ordered Sn0.2Si0.8 in C2/m | r2SCAN | lattice parameter along the a axis 13.27 Å | b-axis lattice constant 3.995 Å | unit-cell parameter c 9.794 Å | conventional unit cell angle β 119.2 °
intermetallic MnFe2Ni in P-6m2, point defect Fe_Ni⁰, supercell of 36 atoms | r2SCAN | average DOS within approximately ±0.4 eV of the Fermi level 0.899 states/eV per atom | spin polarisation near the Fermi level -62.89 % | maximum atom-resolved spin moment 3.585 Bohr magnetons
zinc indium selenide in Cm | r²SCANh | calculated bandgap energy 0.65 eV; vs measured: ZnIn2Se4 (defect chalcopyrite, I-4): band gap = 1.82 eV (298 K)
intermetallic Ti2MoBi in P4/mmm, point defect Ta_Ti, 1 in every 16 substituted | PBEsol | average DOS within approximately ±0.4 eV of the Fermi level 0.767 states/eV per atom
intermetallic Zr6TiBi2 in P31m | PBEsol | average DOS within approximately ±0.4 eV of the Fermi level 0.828 states/eV per atom
lanthanum lutetium oxide in R-3 | HSE12s | calculated lowest direct bandgap 6.171 eV; vs measured: LaLuO3 (Pnma): optical gap = 5.6 eV (at an unstated temperature, on a single crystal)
In2Ga2S5Se in C2, point defect v_S⁰ (site 2 of 3), supercell of 30 atoms | r2SCAN (remark: doubtful: the result may have an error that comes from the set-up or the analysis) | average displacement of first-nearest-neighbor atoms away from the defect site 0.515 Å
YRhPtSi2 (yttrium rhodium platinum silicide) in P4/nmm, point defect Pt_Y⁰, supercell of 40 atoms | PBEsol | average DOS within approximately ±0.4 eV of the Fermi level 0.358 states/eV per atom